{"formula": "Ge3Si3N8", "sg": "C2", "case": "neutral antisite germanium on the silicon sublattice (site 2 of 2), 28-atom cell", "xc": "PBE+rVV10L", "calculated largest gap near EF [eV]": 2.892, "calculated electronic gap between occupied and empty levels [eV]": 2.892}
{"formula": "WSeTe", "case": "neutral Se vacancy in a sheet, 36-atom cell", "xc": "DFT (PBE)", "electron affinity [eV]": 3.67}
{"formula": "Sr2RuNbO6", "sg": "I4/m", "case": "neutral strontium vacancy, 30-atom cell", "xc": "DFT (PBE)", "average outward movement of the atoms coordinating the defect site [Å]": 0.038, "greatest distance moved by any host atom [Å]": 0.267}
{"formula": "(0001)-oriented Fe2Mn surface", "sg": "P-3m1", "case": "17.9 Å film", "xc": "DFT (PBE)", "remark": "not the ground state; doubtful", "calculated Eg [eV]": 0.00}
{"formula": "(0001)-oriented trigonal tellurium surface", "case": "10.0 Å film", "xc": "DFT (PBE)", "calculated Eg [eV]": 0.00, "lab value": "bulk Te (P3221): band gap = 0.33 eV"}
{"formula": "AlB3N2P2", "sg": "Cm", "case": "(010) surface, 6.1 Å film", "xc": "DFT (PBEsol)", "calculated Eg [eV]": 0.82}
{"formula": "(001)-oriented rocksalt yttrium nitride surface", "case": "22.1 Å film", "xc": "HSE06@PBE", "calculated minimum direct band gap [eV]": 1.305, "lab value": "bulk YN (Fm-3m): smallest direct gap = 1.45 eV (powder, optical absorption edge)"}
{"formula": "molybdenum disulfide", "case": "phosphorus substitutional on sulfur in a sheet, 7.14% P", "xc": "DFT (PBEsol)", "workfunction [eV]": 5.87}
{"formula": "Ga2TeSSe", "sg": "Cc", "xc": "DFT (PBE)", "directionally averaged hole effective mass (harmonic mean) [mₑ]": 0.338, "mixing enthalpy with respect to Cc Ga2S2Se and Cc Ga2Te2Se [meV per atom]": 23.92}
{"formula": "GaB4P5", "sg": "Cm", "case": "silicon substitutional on phosphorus (site 3 of 5), 1 in 15", "xc": "DFT (PBE)", "a-axis lattice constant [Å]": 11.15, "unit-cell parameter b [Å]": 3.289, "c-axis length [Å]": 8.260, "doped-site bond distance d_avg, averaged over the 4 nearest neighbours [Å]": 2.064, "volume change per atom [%]": 0.086}
{"formula": "GaInO3", "sg": "R-3", "case": "(0001) surface, 18.8 Å film", "xc": "DFT (PBEsol)", "calculated minimum direct band gap [eV]": 1.699, "lab value": "bulk GaInO3 (β-Ga2O3 type, C2/m): band gap = 3.3 eV (approximate)"}
{"formula": "RbLiS", "sg": "P4/nmm", "case": "(100) surface, 6.5 Å film", "xc": "DFT (PBEsol)", "electron affinity [eV]": 1.94}
{"formula": "antimony selenide", "sg": "Pnma", "case": "two-dimensional (2D) nanosheet, 2 layers", "xc": "r2SCAN+D4", "valence band maximum below the vacuum level [eV]": 5.13, "lab value": "Sb2Se3 (orthorhombic, Pbnm setting, Pnma): ionisation energy = 5.13 eV ((100) face, XPS valence band edge and secondary electron cut-off)"}
{"formula": "(110)-oriented vanadium nitride surface", "sg": "F-43m", "case": "10.8 Å film", "xc": "r2SCAN+rVV10", "average DOS within approximately ±0.2 eV of the Fermi level [states/eV per atom]": 0.737}
{"formula": "In2GaTe2Se", "sg": "P3m1", "xc": "optB88-vdW", "average DOS within approximately ±0.4 eV of the Fermi level [states/eV per atom]": 0.414}
{"formula": "(010)-oriented Ga3PAsSb surface", "sg": "Cm", "case": "8.2 Å film", "xc": "PBE0@PBE", "calculated Eg [eV]": 2.32}